Calculated properties

Task: estimate the GLLB-SC result for Mg3SbH3 (Pm-3m).
Answer: electron band mass 0.31 mₑ

Task: estimate the MACE-MPA-0+D3(BJ) (machine-learned potential) result for CsPbFBr2 (P4/mmm) (-2.25% uniaxial strain along [110]).
Answer: average volume per atom 35.3 Å³ per atom

Task: estimate the PBEsol0 result for HfTi2O6 (C222) (at 4 GPa).
Answer: calculated VBM–CBM gap 6.26 eV

Task: estimate the DFT-PBE result for B2 ZrCu (-0.75% biaxial strain in the (001) plane).
Answer: average volume per atom 17.4 Å³ per atom

Q: What does DFT-PBE give for ordered Cs0.5Rb0.5SnBr3 (P4/mmm)?
A: The lattice parameter along the a axis is 5.896 Å, the c is 11.79 Å, the ρ is 3.788 g cm⁻³ and the mean NN distance is 3.184 Å.

Task: estimate the DFT-PBE result for Nb4FeSi (P4/mcc).
Answer: lattice parameter along the a axis 6.194 Å and c 5.098 Å

Q: What does DFT-PBE give for Si4CGe3 (Pm) (+1.2% uniaxial strain along [001])?
A: The maximum distance from C to its first-shell neighbors is 2.223 Å and the average transverse strain is -0.175 %.

Task: estimate the PBE+D3(BJ) result for In4SeS3 (P-3m1) (-1% biaxial strain in the (0001) plane).
Answer: directionally averaged hole effective mass (harmonic mean) 0.260 mₑ, strain energy 1.532 meV per atom and direction-averaged in-plane stress σip (positive for tension) -0.890 GPa

Q: What does BLYP give for Ru2Ir2Co (R3m) (+3% uniaxial strain along [0001])?
A: The electronic density of states near the Fermi level (within about 0.2 eV) is 1.146 states/eV per atom, the spin polarisation of the electronic states near the Fermi level is -10.21 % and the maximum spin magnetic moment on a single atom is 1.409 Bohr magnetons.

Q: What does PBE+U give for Ca3CrMnO6 (R-3c)?
A: The lattice parameter along the a axis is 9.247 Å and the c is 10.83 Å.

Task: estimate the DFT-PBEsol result for WGe2 (I4/mmm) (at 1.5 GPa).
Answer: lattice parameter along the a axis 3.298 Å, c 8.174 Å, ρ 12.30 g cm⁻³, mean NN distance 2.672 Å, minimum first-shell distance around Ge 2.665 Å and maximum distance from Ge to its first-shell neighbors 2.754 Å
In experiments on WGe2 (MoSi2 type, I4/mmm), a = 3.337, c = 8.276 Å (W-rich limit of homogeneity range, quenched from 77 kbar synthesis, X-ray powder diffraction). In experiments on WGe2 (MoSi2 type, I4/mmm) at ambient pressure, the density is 12.1 g/cm³ (X-ray density, Ge-rich limit of homogeneity range, X-ray powder diffraction).

Q: What does MACE-MPA-0 (machine-learned potential) give for V13Ni3 (P4/mmm)?
A: The elastic tensor component C44 is 62.74 GPa, the isotropic Poisson ratio (VRH) is 0.369, the longitudinal wave velocity of the polycrystalline aggregate is 6.358 km s⁻¹, the transverse acoustic velocity vT in polycrystalline form is 2.897 km s⁻¹ and the Debye characteristic temperature from elastic data is 414.4 K.

Task: estimate the GFN1-xTB (tight binding) result for AgCl (P63mc).
Answer: average volume per atom 27.7 Å³ per atom
When AgCl (Fm-3m) is measured, the volume is 21.33 Å³/atom (diffraction).

Task: estimate the SCAN result for W2Cr5N7 (P-6m2).
Answer: electronic density of states near the Fermi level (within about 0.4 eV) 0.797 states/eV per atom

Task: estimate the DFT-PBEsol result for rock salt HfN (-1% biaxial strain in the (001) plane).
Answer: electronic density of states near the Fermi level (within about 0.2 eV) 0.295 states/eV per atom, average Fermi velocity 11.04 10⁵ m/s, strain energy 5.474 meV per atom and direction-averaged in-plane stress σip (positive for tension) -7.801 GPa

Task: estimate the AM05 result for TaAl (P-6m2).
Answer: E_f -0.18 eV/atom
Experiment gives TaAl (phase not stated) a formation enthalpy of -19.2 kcal/mol (298 K).

Q: What does DFT-PBE give for δ-V2O5 (C2/c)?
A: The average volume per atom is 10.7 Å³ per atom.
Measurements on V2O5 (Pmmn) find a volume of 12.80 Å³/atom (292 K, diffraction).

Q: What does DFT-PBE give for TiWRu3Ni3 (Pmm2) (+1.5% biaxial strain in the (100) plane)?
A: The electronic density of states near the Fermi level (within about 0.2 eV) is 0.994 states/eV per atom, the strain energy is 4.502 meV per atom and the direction-averaged in-plane stress σip (positive for tension) is 3.550 GPa.

Task: estimate the DFT-PBE result for NiZnSe2 (R-3m) (-2.4% biaxial strain in the (0001) plane, other dimensions held).
Answer: electronic density of states near the Fermi level (within about 0.2 eV) 0.582 states/eV per atom, average Fermi velocity 5.246 10⁵ m/s, strain energy 12.61 meV per atom and direction-averaged in-plane stress σip (positive for tension) -5.179 GPa

Q: What does DFT (LDA) give for simple cubic Sb?
A: The average Fermi velocity is 16.16 10⁵ m/s, the G_Hill is 27.01 GPa, the isotropic Young's modulus in the Voigt–Reuss–Hill (VRH) scheme is 71.13 GPa, the elastic tensor component C11 is 160.1 GPa, the elastic tensor component C12 is 16.97 GPa and the elastic tensor component C44 is 12.11 GPa.
Experimentally, Sb (A7, R-3m) has a shear modulus of 20.7 GPa. Experimentally, Sb (R-3m) has a Young's modulus of 77.9 GPa (as-cast).

Q: What does PBE+U give for CuMnZr2F11 (C2/m)?
A: The lattice parameter along the a axis is 9.132 Å, the lattice parameter b is 6.996 Å, the c is 7.913 Å and the lattice angle β of the conventional cell is 117.1 deg.

Q: What does DFT-PBE give for TaWTe8 (P422) (-1.5% uniaxial strain along [001])?
A: The lattice parameter along the a axis is 6.631 Å, the c is 6.767 Å, the ρ is 7.731 g cm⁻³, the mean NN distance is 2.843 Å, the minimum first-shell distance around Ta is 2.882 Å and the maximum distance from Ta to its first-shell neighbors is 2.882 Å.

Q: What does PBE+U give for GdMo4Si2 (P42/mnm)?
A: The maximum spin magnetic moment on a single atom is 6.910 Bohr magnetons.

Q: What does DFT-PBEsol give for La2GaAl2As (Imm2) (+1.6% biaxial strain in the (001) plane)?
A: The electronic density of states near the Fermi level (within about 0.2 eV) is 0.248 states/eV per atom, the strain energy is 4.287 meV per atom and the direction-averaged in-plane stress σip (positive for tension) is 1.854 GPa.

Task: estimate the DFT (r2SCAN) result for C15 ZrMo2 (Fd-3m) (-0.8% biaxial strain in the (001) plane).
Answer: softest optical mode frequency at q = 0 (negative if unstable) 170.1 1/cm

Q: What does PBE+D3 give for GeC7 (P-6m2) (on the lattice of SiC7)?
A: The electronic density of states near the Fermi level (within about 0.2 eV) is 0.048 states/eV per atom.

Q: What does TASK give for antifluorite Li2Te (Fm-3m) (at 1 GPa)?
A: The electron band mass is 0.34 mₑ.

Task: estimate the DFT-PBEsol result for D022 TaAl3 (I4/mmm) (+2% uniaxial strain along [110], other dimensions held).
Answer: softest optical mode frequency at q = 0 (negative if unstable) 159.2 1/cm

Q: What does CHGNet 0.3.0 (machine-learned potential) give for TiW (Cmmm) (remark: without LO-TO splitting)?
A: The highest-frequency Γ mode without LO–TO splitting is 175 1/cm.

Task: estimate the MACE-MPA-0+D3(BJ) (machine-learned potential) result for BiSb3Si4O14 (R-3m) (remark: without LO-TO splitting).
Answer: highest-frequency Γ mode without LO–TO splitting 701 1/cm

Q: What does RPBE give for ZrW2TiSi4 (Pmm2) (at 4 GPa)?
A: The electronic density of states near the Fermi level (within about 0.2 eV) is 0.408 states/eV per atom.

Task: estimate the AM05 result for AgCu3Ru2S6 (C2/m).
Answer: calculated VBM–CBM gap 0.00 eV